DFT results

Calculations on SnSi$_{4}$ (space group Cm) (+1% biaxial strain parallel to (010), zero out-of-plane strain) with GGA-PBE yield a strain energy per atom of 2.628 meV atom⁻¹ and an average in-plane stress (tensile positive) of 1.781 GPa.
Calculations on Ta$_{2}$O$_{5}$ (space group Pmmn) with revPBE yield a hole eff. mass (directional harmonic avg.) of 2.132 m_0.
Experiment gives PbZrO3 (Pbam) a volume of 14.27 Å³/atom (100 K, diffraction). With GGA-PBEsol, we obtain for cubic PbZrO$_{3}$ (space group Pm$\bar{3}$m) a volume per atom of 14.3 Å^3/atom.
In experiments on HgSe (F-43m), the shear modulus is 14.8 GPa (isotropic average of measured elastic constants). In experiments on HgSe (zinc blende, F-43m), the hole mass is 0.78 m_e (single value). With GGA-PBEsol, we obtain for cinnabar-type HgSe (space group P3221) a hole eff. mass (directional harmonic avg.) of 6.496 m_0, a Hill-averaged shear modulus G$_{H}$ of 15.07 GPa, a VRH Young's modulus of 39.10 GPa, an elastic stiffness c11 of 48.67 GPa and an elastic stiffness c12 of 16.79 GPa.
With GGA-PBE, we obtain for InBGe (space group P63/mmc) (remark: doubtful: the k-mesh, or the interpolation on it, may be too coarse) a DOS near E$_{F}$ (about ±0.2 eV) of 0.298 states/eV per atom.
In the lab, LiInSe2 (Pna21) shows a band gap of 2.86 eV (orthorhombic, direct). With WC, we obtain for LiInSe$_{2}$ (space group Pna2$_{1}$) a calculated minimum direct band gap of 1.654 eV.
When unstrained AlPO4 (phase not stated) is measured, the optical gap is 8.1 eV. With PBE0@PBE, we obtain for berlinite (AlPO$_{4}$) (space group P3$_{1}$21) (under uniaxial strain of +1.5% in the [11$\bar{2}$0] direction) a calculated bandgap of 8.35 eV.
Calculations on Ca$_{2}$BiTaO$_{6}$ (space group Pmm2) with rev-vdW-DF2 (remark: doubtful) yield a hole eff. mass (directional harmonic avg.) of 1.238 m_0.
With MACE-MPA-0 (machine-learned potential), we obtain for In$_{3}$NSb$_{2}$ (space group I$\bar{4}$m2) a volume per atom of 27.8 Å^3/atom.
Calculations on perovskite RbMnF$_{3}$ with GGA-PBEsol yield an electron effective mass of 0.47 m_0.
Calculations on In$_{3}$ScN$_{4}$ (space group Pm) (cell parameters taken from In$_{3}$AlN$_{4}$) with GFN1-xTB (tight binding) yield a bulk modulus K of 27 GPa.
With PET-OMat-S (machine-learned potential), we obtain for TaWO$_{5}$ (space group Amm2) a lowest ω$_{opt}$(Γ) (< 0 if imaginary) of 50.23 cm-1.
Calculations on MgCuP (space group Pnma) ([001]–[010] shear strain: +5.4%) with GGA-PBE yield a strain energy per atom of 6.582 meV atom⁻¹ and a τ$_{shear}$ of 2.617 GPa.
Measurements on unstrained SrNbO3 (Pnma) find a volume of 13.07 Å³/atom (diffraction). With DFT-LDA, we obtain for cubic perovskite SrNbO$_{3}$ (space group Pm$\bar{3}$m) (under uniaxial strain of -0.5% in the [110] direction) a volume per atom of 12.7 Å^3/atom.
With PET-OMat-S (machine-learned potential), we obtain for Ta$_{4}$CrC$_{5}$ (space group R$\bar{3}$m) a volume per atom of 10.8 Å^3/atom.
With GGA-PBEsol, we obtain for KCuMnN2 (space group P-4m2) a ρ of 4.091 g cm⁻³, an average nearest-neighbor distance of 2.130 Å, a cell parameter a of 3.534 Å, a c of 6.031 Å and an average distance from the Mn site to its 4 nearest neighbors of 1.966 Å.
Calculations on NaPb$_{3}$ (space group Pm$\bar{3}$m) with GGA-PBEsol yield a DOS near E$_{F}$ (about ±0.2 eV) of 0.505 states/eV per atom, a Hill-averaged shear modulus G$_{H}$ of 13.35 GPa, a VRH Young's modulus of 35.91 GPa, an elastic stiffness c11 of 50.68 GPa, an elastic stiffness c12 of 32.72 GPa and an elastic stiffness c44 of 17.40 GPa.
With LDA (VWN), we obtain for W$_{3}$Mo (space group R$\bar{3}$m) a DOS near E$_{F}$ (about ±0.2 eV) of 0.503 states/eV per atom and an average band velocity magnitude at E$_{F}$ of 7.873 10⁵ m/s.
With CHGNet 0.3.0 (machine-learned potential), we obtain for rock-salt YSb (space group Fm$\bar{3}$m) a Hill-averaged shear modulus G$_{H}$ of 10.94 GPa, a VRH Young's modulus of 30.70 GPa, an elastic stiffness c11 of 82.11 GPa, an elastic stiffness c12 of 38.25 GPa, an elastic stiffness c44 of 6.59 GPa and a polycrystalline Poisson's ratio ν (Hill average) of 0.403.
Calculations on BaSiO$_{3}$ (space group Amm2) (-2% biaxial strain parallel to (001)) with rigid-ion Morse (force field) yield a strain energy per atom of 8.934 meV atom⁻¹ and an average in-plane stress (tensile positive) of -5.529 GPa.
Calculations on LiBiHf$_{2}$O$_{6}$ (space group C2/m) (+1.6% biaxial strain parallel to (001)) with GGA-PBE yield a cell parameter a of 10.83 Å, a b-axis lattice constant of 5.801 Å, a c of 5.350 Å, a ρ of 7.084 g cm⁻³, an average nearest-neighbor distance of 2.039 Å and a d$_{min}$(Hf–first shell) of 1.889 Å.
Calculations on V$_{2}$SeS (space group Pmmn) (-0.8% biaxial strain parallel to (010)) with GGA-PBEsol yield a cell parameter a of 3.183 Å, a b-axis lattice constant of 6.167 Å, a c of 5.678 Å, a ρ of 6.344 g cm⁻³, an average nearest-neighbor distance of 2.346 Å and a d$_{min}$(S–first shell) of 2.285 Å.
Calculations on B1 MgO (+3% biaxial strain parallel to (001), zero out-of-plane strain) with GGA-PBE yield an electron effective mass of 0.32 m_0.
Calculations on MnFe2Pt3Ni6 (space group Pmm2) with MACE-MPA-0 (machine-learned potential) yield a volume per atom of 12.6 Å^3/atom.